Computed values

* 2H-SiC (P63mc), (10-10) surface, 5.3 Å film, hydrogen-capped: DFT (PBEsol) electron affinity 1.78 eV
* orthorhombic ordered Sn$_{0.5}$Ge$_{0.5}$ (Pmma), (100) surface plane, hydrogen-terminated film, 6.5 Å thick: DFT-LDA electron affinity 3.89 eV
* rhombohedral MoS$_{2}$, 2D slab, N = 3 layers: DFT-LDA (remark: doubtful) electron affinity 4.58 eV [expt.: MoS2 (P63/mmc): electron affinity 4 eV]
* rutile GeO$_{2}$ (P4$_{2}$/mnm), (001) surface plane, 4.3 Å thick: DFT-LDA electron affinity 6.62 eV
* orthorhombic ordered Mg$_{0.25}$Zn$_{0.75}$O (Amm2), (010) surface plane, 7.8 Å thick: DFT (PBEsol) electron affinity 5.88 eV
* alpha-GeSe (Pnma), sheet, 3 layers: rev-vdW-DF2 electron affinity 3.83 eV [expt.: GeSe (Pnma): electron affinity 4.27 eV (ionisation energy less the band gap)]
* 4H-SnS$_{2}$, 2D slab, layer count 1: PBE+D3 electron affinity 5.22 eV [expt.: SnS2 (P-3m1): electron affinity 4.2 eV]
* lonsdaleite Ge, (10$\bar{1}$0) surface plane, hydrogen-terminated film, 10.4 Å thick: DFT-LDA electron affinity 3.11 eV
* ordered GeS$_{0.25}$Se$_{0.75}$, 2D slab: r2SCAN meta-GGA electron affinity 3.19 eV
* TiO2 (P3221), (10-11) surface, 3.9 Å film: DFT (PBEsol) electron affinity 4.76 eV [expt.: TiO2 (rutile, P42/mnm): electron affinity 3.9 eV (approximate)]
* sinoite (Si$_{2}$N$_{2}$O), (110) surface plane, 14.2 Å thick: r2SCAN meta-GGA electron affinity 2.62 eV
* chalcopyrite CuGaTe$_{2}$, (110) surface plane, 6.4 Å thick: HSE03 electron affinity 4.50 eV
* BiSb$_{3}$Se$_{4}$Te$_{2}$, neutral Se vacancy (site 3 of 4) in a sheet, cell size N$_{atoms}$ = 20: DFT (PBE) electron affinity 4.54 eV
* trigonal Hf$_{2}$ZrSe$_{6}$ (P$\bar{3}$1m), 2D slab, N = 2 layers: PBE+D3(BJ) electron affinity 5.10 eV
* trigonal BaMg$_{2}$Sb$_{2}$ (P$\bar{3}$m1), (10$\bar{1}$1) surface plane, 14.9 Å thick: DFT-LDA electron affinity 3.65 eV
* trigonal InGaAlAs$_{3}$ (P3m1), (11$\bar{2}$0) surface plane, 6.2 Å thick: DFT (PBEsol) electron affinity 4.83 eV